Experimentally, C28H30O2S2 (P-1) at ambient pressure has a volume of 9.95 Å³/atom (293 K, diffraction). C28H30O2S2 (P-1) (external pressure of 2 GPa) was studied in rVV10, where its V/N equals 8.3 Å^3/atom.